How well do first-principles methods describe Cs2Au2Se3 (C2/c)?

Volume: calculated: GGA-PBE 37.42 Å³/atom; r2SCAN+rVV10 33.02 Å³/atom | lab: 33.66 Å³/atom (diffraction)